| Compound | Symmetry | Theory | Remark | Result | measured |
|---|---|---|---|---|---|
| orthorhombic La$_4$GeBiN | Cmcm, #63 | r²SCAN+rVV10 | - | EFG V$_{zz}$ (Ge) -3.57 ×10²¹ V/m²; Ge quadrupolar asymmetry parameter η$_Q$ 0.81; unsigned quadrupole coupling constant (QCC) of Ge 16.9 MHz; highest Ge NQR frequency 2.66 MHz; EFG V$_{zz}$ (Bi) 10.8 ×10²¹ V/m²; Bi quadrupolar asymmetry parameter η$_Q$ 0.07 | - |
| rhombohedral La$_2$Y | R$\bar{3}$m, #166 | r2SCAN meta-GGA | - | ΔH$_f$ 0.05 eV atom⁻¹ | - |
| triclinic CuCoAs$_2$O$_7$ | P1, #1 | r²SCAN+U | - | shear modulus μ 46.1 GPa; Young's modulus (Y) 121 GPa; ν 0.31; theoretical density 4.84 g/cm³; inverse volume compressibility 105 GPa; elastic anisotropy (universal index) 0.41 | - |
| tetragonal TlHfTaO$_6$ | P4$_2$nm, #102 | r2SCAN meta-GGA | - | EFG V$_{zz}$ (Tl) 12.2 ×10²¹ V/m²; Tl quadrupolar asymmetry parameter η$_Q$ 0.55; EFG V$_{zz}$ (Hf) 12.4 ×10²¹ V/m²; Hf quadrupolar asymmetry parameter η$_Q$ 0.11; unsigned quadrupole coupling constant (QCC) of Hf 1011 MHz; highest Hf NQR frequency 216 MHz | - |
| monoclinic Rb$_3$Dy$_2$BiTe$_6$ | C2/m, #12 | r²SCAN+rVV10 | - | ΔH$_f$ -1.34 eV atom⁻¹ | - |
| orthorhombic Cs$_4$KPu$_3$O$_{12}$ | Immm, #71 | r2SCAN meta-GGA | - | total spin mag. moment incl. SO coupling 2.73 μB per formula unit | - |
| AgV(SO4)2 | C2/m | r²SCAN+U shifted to the HSE06 gap | - | photon energy hν at the 1 per micron onset of direct absorption 3.30 eV; computed blueshift of the absorption onset from the bandgap 0.51 eV; photon energy hν at the 10 per micron onset of direct absorption 4.86 eV; α$_{dir}$(589 nm) 0.00 per μm; theoretical maximum power conversion efficiency of a 0.5 μm thick solar cell from direct absorption 2.1 % | - |
| tetragonal PdPt$_2$Zn | P4/mmm, #123 | r2SCAN meta-GGA | - | average volume of palladium atoms by Bader partitioning 14.5 Å3; average volume of platinum atoms by Bader partitioning 17.1 Å3; average volume of zinc atoms by Bader partitioning 10.1 Å3 | - |
| orthorhombic AgAu$_2$In$_2$ | Pmmn, #59 | r2SCAN meta-GGA | - | In 5p electron count per atom (filled states) 2.2; In 5p-band center vs. E$_F$ (occupied states) -3.51 eV | - |
| tetragonal YZnSn$_2$ | P4/nmm, #129 | r2SCAN meta-GGA | - | Y 4d electron count per atom (filled states) 2.4; Y 4d-band center vs. E$_F$ (occupied states) -2.29 eV; Zn 3d electron count per atom (filled states) 10; Zn 3d-band center vs. E$_F$ (occupied states) -7.76 eV; Sn 5s electron count per atom (filled states) 1.5; Sn 5s-band center vs. E$_F$ (occupied states) -7.36 eV | - |
| triclinic HgNiPaSe$_3$ | P$\bar{1}$, #2 | r²SCAN+rVV10 | - | ΔE to next VB (same spin) 0.03 eV | - |
| Dy4CoCd | F-43m | r2SCAN meta-GGA | - | EFG V$_{zz}$ (Co) 5.92 ×10²¹ V/m²; Co quadrupolar asymmetry parameter η$_Q$ 0.00; unsigned quadrupole coupling constant (QCC) of Co 60.1 MHz; highest Co NQR frequency 12.9 MHz; EFG V$_{zz}$ (Cd) 0.57 ×10²¹ V/m²; Cd quadrupolar asymmetry parameter η$_Q$ 0.00 | - |
| orthorhombic CsHoZnTe$_3$ | Cmcm, #63 | r²SCAN+rVV10 | - | n-type DOS effective mass 1.2 m0; N$_c$ at 300 K 3.4e+19 per cm³; energy difference between the first and second conduction bands 0.24 eV; hole effective mass m$_p$* 0.44 m0; density of states effective mass of holes 0.74 m0; N$_v$ at 300 K 1.6e+19 per cm³ | - |
| hexagonal PuRu$_3$B$_2$ | P6/mmm, #191 | r2SCAN meta-GGA | - | electronic density of states at the Fermi level N(E$_F$) 0.89 per eV per atom | - |
| hexagonal PdPtAg$_2$ | P6$_3$/mmc, #194 | r2SCAN meta-GGA | - | elastic constant C$_{11}$ 264 GPa; elastic constant C$_{12}$ 126 GPa; elastic constant C$_{13}$ 108 GPa; elastic constant C$_{33}$ 249 GPa; elastic constant C$_{44}$ 34.5 GPa | - |
| rhombohedral BaRhAg$_2$In$_4$ | R$\bar{3}$m, #166 | r2SCAN meta-GGA | - | ε$_2$^inter(0.5 eV) 41; ε$_2$^inter(0.75 eV) 42; ε$_2$^inter(1 eV) 25; ε$_2$^inter(1.25 eV) 17; ε$_2$^inter(1.5 eV) 18; ε$_2$^inter(2 eV) 12 | - |
| rhombohedral Mg$_4$ZnGa | R$\bar{3}$m, #166 | r2SCAN meta-GGA | - | ΔH$_f$ -0.03 eV atom⁻¹ | - |
| tetragonal silver indium telluride | I$\bar{4}$2d, #122 | HSE06 hybrid DFT | - | computed minimum direct band gap 0.99 eV; bandgap calculated with spin–orbit coupling (SOC) 0.76 eV; computed lowest direct bandgap including spin-orbit interaction 0.76 eV | smallest direct gap 1.12 eV (300 K, absorption), band gap 1.03 eV |
| triclinic C$_{13}$H$_{15}$NO$_5$ | P$\bar{1}$, #2 | r²SCAN with spin–orbit coupling | - | valence-band spin splitting Δ$_v$ 0.00 meV; valence-band linear Rashba/Dresselhaus spin-splitting coefficient 0.00 eV Å; spin-orbit-induced spin splitting in the conduction band 0.00 meV; conduction-band spin-splitting coefficient α 0.00 eV Å | - |
| LiGdSn | P63mc | r2SCAN meta-GGA | - | Gd 5d PDOS at E$_F$ (states/eV/Gd atom) 0.27; Gd 4f PDOS at E$_F$ (states/eV/Gd atom) 0.011; Sn 5s PDOS at E$_F$ (states/eV/Sn atom) 0.002; Sn 5p PDOS at E$_F$ (states/eV/Sn atom) 0.090 | - |
| rhombohedral AgRuO$_3$ | R$\bar{3}$c, #167 | r2SCAN meta-GGA | - | in-plane (ab) electron effective mass 5.7 m0; effective mass of electrons along the crystallographic c axis 2.5 m0 | - |
| rhombohedral ZrHTeCl | R3m, #160 | HSE06 hybrid DFT | - | computed band gap E$_g$ 2.16 eV | - |
| orthorhombic LiSm$_2$MnS$_5$ | Cmc2$_1$, #36 | HSE06 hybrid DFT | 4f levels left out | computed band gap E$_g$ 1.04 eV | - |
| orthorhombic TaNbFe$_2$B$_2$ | Amm2, #38 | r2SCAN meta-GGA | - | ΔH$_f$ -0.53 eV atom⁻¹ | - |
| cubic Ba$_4$Bi$_3$ScO$_{12}$ | Im$\bar{3}$m, #229 | r2SCAN meta-GGA | - | ratio of absorption cross-section to particle volume for a small sphere suspended in water at wavelengths of 400 to 700 nm 9.8 μm²/μm³; ratio of absorption cross-section to particle volume for a small sphere suspended in water at wavelengths of 700 to 1350 nm 3.2 μm²/μm³ | - |
| monoclinic Ti$_6$NiPt$_5$ | C2/m, #12 | r2SCAN meta-GGA | - | volume per atom 15.1 Å³/atom | - |
| Tl2CeI4Br2 | C2/m | r²SCAN+rVV10 | - | average volume of thallium atoms by Bader partitioning 34.9 Å3; average volume of cerium atoms by Bader partitioning 19.5 Å3; average volume of iodine atoms by Bader partitioning 46.6 Å3; average volume of bromine atoms by Bader partitioning 38.7 Å3 | - |
| tetragonal ScNb$_4$C$_4$ | I4/m, #87 | r2SCAN meta-GGA | - | volume per atom 12.7 Å³/atom | - |
| trigonal DyHoCF$_2$ | P3m1, #156 | r2SCAN meta-GGA | - | energy separation between the two highest valence bands 0.00 eV | - |
| orthorhombic V$_3$CrRu$_4$ | Pmmm, #47 | r2SCAN meta-GGA | - | ratio of absorption cross-section to particle volume for a small sphere suspended in water at wavelengths of 400 to 700 nm 7.1 μm²/μm³; ratio of absorption cross-section to particle volume for a small sphere suspended in water at wavelengths of 700 to 1350 nm 3.6 μm²/μm³ | - |
| MnPt3 | P63/mmc | r2SCAN meta-GGA | - | Bader partial charge averaged over Mn sites 1.12 e; Bader partial charge averaged over Pt sites -0.37 e | - |
| rhombohedral Rb$_4$U$_3$PuSe$_8$ | R$\bar{3}$m, #166 | r²SCAN+rVV10 | - | U 6d PDOS at E$_F$ (states/eV/U atom) 0.066; U 5f PDOS at E$_F$ (states/eV/U atom) 0.35; Pu 6d PDOS at E$_F$ (states/eV/Pu atom) 0.050; Pu 5f PDOS at E$_F$ (states/eV/Pu atom) 1.53; Se 4p PDOS at E$_F$ (states/eV/Se atom) 0.019 | - |